Computed values

When MoO3 (space group C2/c) is calculated with LDA, the ΔHf is -2.17 eV/atom. In experiments on MoO3 (Pnma), the formation enthalpy is -745.3 kJ/mol (298 K, Kubaschewski thermochemical tables). When Ti3Cu2CdGa6 (space group P4/mmm) is calculated with r²SCAN+rVV10, the shear modulus of elasticity is 72 GPa and the elastic modulus (E) is 180 GPa. We ran r²SCAN+U+rVV10 on CuMoO4-III and found that its volume is 10.9 A^3/atom. Experimentally, CuMoO4 (P-1) has a volume of 11.13 Å³/atom (diffraction). We ran r²SCAN on Si2ON2(011) (space group Aea2) (remark: may be polar) and found that its E_surf is 2.87 J/m2. We ran GGA-PBEsol on SrIrSi4 (space group Pmma) and found that its shear modulus of elasticity is 50 GPa and its elastic modulus (E) is 129 GPa. When K2CaSnO4 (space group I-4) is calculated with HSE, the volume is 19.5 A^3/atom. When LiVO2(OH)2 (space group P1) is calculated with r²SCAN+rVV10, the volume is 10.6 A^3/atom. When ScRu3Al2 (space group P-3m1) is calculated with r²SCAN, the theoretical density is 7.80 g cm⁻³, the ΔE vs. competing phases is 22 meV/atom, the atomization energy per atom is 5.66 eV/atom and the D(EF) is 0.76 per eV per atom. We ran r²SCAN+rVV10 on Ca11CdW2O12F12 (space group P1) and found that its compression modulus is 106 GPa. We ran HSEsol on Sr7AuSc16Se32 (space group C2/m) and found that its ΔHf is -1.95 eV/atom. When Cs2PdI4 (space group P4/mmm) is calculated with r²SCAN+rVV10, the shear modulus of elasticity is 6 GPa and the elastic modulus (E) is 15 GPa. When the (100) surface of sulvanite-type Cu3TaS4 (space group P-43m) is calculated with r²SCAN (remark: may be polar), the E_surf is 0.71 J/m2.